Computed values

1. Sr2GaTaO6 (space group I4/m): DFT (r2SCAN) atomic volume 12.3 Å3/atom [lab value: volume = 12.27 Å³/atom (298 K, diffraction)]
2. tetragonal Be$_{2}$TeSe (space group No. 92): r2SCAN+rVV10 atomic volume 20.5 Å3/atom
3. tetragonal Sn$_{2}$O(SO$_{4}$) (space group No. 114): DFT (r2SCAN) atomic volume 16.9 Å3/atom
4. (H3O)6Sn2SbCl18·24H2O (space group P-1), no spin: r2SCAN+rVV10 atomic volume 11.0 Å3/atom
5. MgGa5O8 (space group F-43m): DFT (r2SCAN) atomic volume 10.6 Å3/atom
6. Sc6Ta3C8Br (space group P-3m1): DFT (r2SCAN) atomic volume 12.9 Å3/atom
7. orthorhombic NdVO$_{3}$ (space group No. 62): DFT (r2SCAN) atomic volume 11.8 Å3/atom [lab value: NdVO3 (Pm-3m): volume = 11.77 Å³/atom (diffraction)]
8. orthorhombic Cs$_{2}$SiAs$_{2}$ (space group No. 72): r2SCAN+rVV10 atomic volume 35.0 Å3/atom [lab value: volume = 35.06 Å³/atom (diffraction)]